1. rhombohedral AlZnScO4 (space group R3m): PET-OMat-S (machine-learned potential) V/N 11.1 Å³ per atom
2. orthorhombic BiGaZn3Ni3 (space group Amm2): PET-OMat-S (machine-learned potential) V/N 15.4 Å³ per atom
3. tetragonal PdCoFe2 (space group P4/mmm): GGA-PBE V/N 12.7 Å³ per atom
4. monoclinic Bi2AuAgK4 (space group C2/m): r²SCAN V/N 35.4 Å³ per atom
5. orthorhombic Cu2O (cuprous oxide) (space group Cmcm): r²SCAN V/N 13.1 Å³ per atom; vs observed: Cu2O (Pn-3m): volume = 12.97 Å³/atom (diffraction)
6. monoclinic Zn2CdSSe2 (space group Cm), -1% axial strain in the [100] direction: GGA-PBEsol V/N 23.3 Å³ per atom
7. Pt5Al3 (space group Pbam), +1.2% biaxial strain in the (001) plane: GGA-PBEsol V/N 14.5 Å³ per atom
8. Sr3HfTi2O9 (space group Cmmm): MACE-MPA-0 (machine-learned potential) V/N 12.9 Å³ per atom
9. tetragonal PbNbBa2O6 (space group P4/mmm): GGA-PBEsol V/N 15.3 Å³ per atom
10. cubic Al2NiCo (space group Fm-3m): optB88-vdW V/N 11.8 Å³ per atom
11. TaNbP2 (space group P-6m2): GGA-PBE V/N 16.2 Å³ per atom
12. Pt7Au (space group Fm-3m): GFN1-xTB (tight binding) V/N 17.3 Å³ per atom
13. AlGa3O6 (space group Cm): PET-OMAD-S (machine-learned potential) V/N 10.2 Å³ per atom
14. α-gallium nitride: PET-OMAD-S (machine-learned potential) V/N 11.4 Å³ per atom; vs observed: volume = 11.52 Å³/atom (diffraction)
15. rhombohedral lanthanum ferrite (space group R-3c): r²SCAN (remark: doubtful) V/N 12.2 Å³ per atom; vs observed: LaFeO3 (Pnma): volume = 12.10 Å³/atom (50 K, diffraction)
16. cadmoselite (cadmium selenide): GGA-PBEsol V/N 28.3 Å³ per atom; vs observed: volume = 28.05 Å³/atom (diffraction)
17. Li8ZrO6 (space group R-3): GGA-PBEsol V/N 8.8 Å³ per atom
18. LiNiGaCl6 (space group P-31c): MACE-MPA-0 (machine-learned potential) (remark: not the ground state) V/N 19.8 Å³ per atom
19. hexagonal RuNbN2 (space group P-6): GGA-PBEsol V/N 10.8 Å³ per atom
20. monoclinic ReNbSi4 (space group C2/m), (001) biaxial strain, ε = +2.4%: PET-OMAD-S (machine-learned potential) V/N 14.0 Å³ per atom
21. monoclinic Al3InZn2O8 (space group Cm), +1% axial strain in the [100] direction: GGA-PBE V/N 10.9 Å³ per atom
22. monoclinic Cr3KO8 (space group C2/m), -1% axial strain in the [001] direction: CHGNet 0.3.0 (machine-learned potential) V/N 15.8 Å³ per atom; vs observed: unstrained Cr3KO8 (C2/m): volume = 14.85 Å³/atom (diffraction)
23. Ti5CN4 (space group R-3m), +1% biaxial strain in the (0001) plane: PET-OMAD-S (machine-learned potential) V/N 9.5 Å³ per atom
24. monoclinic TiAl (titanium aluminide) (space group P2/m): PET-MAD-S 1.6 (machine-learned potential) V/N 16.2 Å³ per atom